Calculated properties

When Ba2ScTaO6 (Amm2) (+0.5% uniaxial strain along [010]) is calculated with DFT (PBE), the calculated energy gap is 1.63 eV. When unstrained Ba2ScTaO6 (Fm-3m) is measured, the band gap is 4.66 eV (powder, diffuse reflectance).